Computed values

As1 Na3 Sb2 Sr3 (space group P-62m), on the lattice of Na3Ba3AsSb2 by HSE06 → calculated smallest direct gap 1.246 eV
WC-type MoC, +2% biaxial strain in the (0001) plane, other dimensions held by LDA → calculated band gap 0.0 eV; vs lab value: unstrained MoC (phase not stated): band gap 0 eV (a metal, no gap)
half-Heusler TiIrSb, +1.2% uniaxial strain along [110] by PBEsol+DMFT → largest lasting moment of a d shell in the paramagnet 0.000 μB, largest instantaneous moment of a d shell 1.566 μB
Se1 Te1 Zn2 (space group P3m1) by MACE-MPA-0 (machine-learned potential) → lowest optical phonon at the zone centre (negative if imaginary) 33.27 cm⁻¹
C2 N4 Nb1 Ta5 (space group Amm2) by r2SCAN → volume 12 Å³ per atom
B2 Ba2 Ca1 O2 Se4 (space group P-1) by SevenNet-0+D3(BJ) (machine-learned potential) → lowest optical phonon at the zone centre (negative if imaginary) 39.77 cm⁻¹
rock-salt CdS (space group Fm-3m) by PBEsol → volume 20 Å³ per atom; vs lab value: CdS (F-43m): volume 24.81 Å³/atom (diffraction)
La3SnN (space group Imm2) by LDA → density of states within about 0.2 eV of the Fermi level 0.678 states/eV per atom
Rb2NaRhI6 (space group P-3m1) by r2SCAN → volume 42 Å³ per atom
Al1 As2 In5 Sb4 (space group P3m1) by r2SCAN+SOC → formation energy -0.3 eV per atom
Bi3 S4 Sb1 Te2 (space group Cm) by PET-OMAD-S+D3(BJ) (machine-learned potential) → volume 26 Å³ per atom
O4 Si1 Sr2 (space group I4/mmm) by MACE-MPA-0 (machine-learned potential) → formation energy -2.9 eV per atom; vs lab value: O4 Si1 Sr2 (phase not stated): formation enthalpy -2304.5 kJ/mol (298 K)
La2 Sc1 Y1 (space group I-4m2) by r2SCAN → mean Fermi velocity 2.491 10⁵ m/s, Drude plasma energy (mean over directions) 3.293 eV, Drude plasma energy (in the basal plane) 3.452 eV, Drude plasma energy (along c) 2.949 eV, resistivity times mean free path, ρλ (mean over directions) 13.53 10⁻¹⁶ Ω m², resistivity times mean free path, ρλ (in the basal plane) 12.20 10⁻¹⁶ Ω m²
Mo5 Zr1 (space group Cmmm) by PBEsol → bulk modulus 237 GPa
Mg2 O5 Zn3 (space group Imm2) by HSE06 → calculated smallest direct gap 3.165 eV, hole mass (harmonic mean over directions) 1.193 m_e; vs lab value: Zn0.6Mg0.4O (alloy, wurtzite, P63mc): optical gap 4.35 eV (film, 298 K, direct-gap plot, excitonic edge, barrier layer, optical transmittance)
Al1 In1 Se2 (space group Cc) by PBEsol+D3(BJ) → hole mass (harmonic mean over directions) 0.541 m_e
TiMoIr3Co3 (space group P-4m2) by SevenNet-0 (machine-learned potential) → elastic constant C44 85.97 GPa, Poisson's ratio (Hill average) 0.394, longitudinal speed of sound in a polycrystal 4.626 km/s, transverse speed of sound in a polycrystal 1.937 km/s, elastic Debye temperature 275.1 K
Ge3 Si6 Sn1 (space group I-4m2) by GFN1-xTB (tight binding) → elastic constant C44 38.43 GPa, Poisson's ratio (Hill average) 0.307, Vickers hardness (empirical estimate) 5.169 GPa, longitudinal speed of sound in a polycrystal 5.872 km/s, transverse speed of sound in a polycrystal 3.098 km/s, elastic Debye temperature 359.9 K
C6N4 (space group P21/c), at 0.5 GPa by HSEsol → calculated smallest direct gap 2.980 eV
Lu2In2Se5S (space group Cm) by PET-OMAD-S+D3(BJ) (machine-learned potential) → shear modulus (Hill average) 15.17 GPa, Young's modulus (Hill average) 40.71 GPa, Poisson's ratio (Hill average) 0.342
Ga3Al3P2Sb4 (space group P3m1), +0.75% uniaxial strain along [11-20] by HSE06 (remark: doubtful: the k-mesh, or the interpolation on it, may be too coarse) → energy relative to the unstrained cell 0.585 meV/atom, uniaxial stress, positive in tension 0.919 GPa
Ag1 Al1 Sc1 Zn1 (space group F-43m) by PET-OMAD-S (machine-learned potential) (remark: without LO-TO splitting) → highest zone-center phonon 243 cm⁻¹
NbIr4 (space group I4/m) by PBEsol → lowest optical phonon at the zone centre (negative if imaginary) 113.0 cm⁻¹
O4 V1 Y1 (space group P4/nbm) by r2SCAN → volume 12 Å³ per atom; vs lab value: O4 V1 Y1 (I41/amd): volume 13.28 Å³/atom (diffraction)
Ac2 Lu2 S5 Te1 (space group Amm2) by HSE06 → energy of mixing from AcLuS3 and AcLuTe3 in the Cmcm structure 61.45 meV/atom
O1 Sn4 (space group Pm-3m) by r2SCAN → density of states within about 0.2 eV of the Fermi level 0.295 states/eV per atom
Hf1 S7 Se1 Sn3 (space group P3m1) by LDA → hole mass (harmonic mean over directions) 0.521 m_e
In4GeS3 (space group I4/mmm), -1% uniaxial strain along [100] by HSE12 → density of states within about 0.2 eV of the Fermi level 0.216 states/eV per atom, energy relative to the unstrained cell 0.697 meV/atom, uniaxial stress, positive in tension -0.960 GPa
Be1 Mg3 Se1 Te3 (space group P3m1) by PET-MAD-S 1.6 (machine-learned potential) (remark: without LO-TO splitting) → highest zone-center phonon 455 cm⁻¹
Br3 Mg3 P1 (space group Pm-3m) by DSH → calculated band gap 2.9 eV
GeSi2 (space group P-3m1), -3% biaxial strain in the (0001) plane by evGW0@r2SCAN → calculated band gap 0.8 eV
Ca1 N4 Si2 Zn1 (space group I-4) by PBEsol+U → mean electronic relative permittivity 5.311, long-wavelength refractive index (mean over directions) 2.304, birefringence (extraordinary less ordinary index) -0.037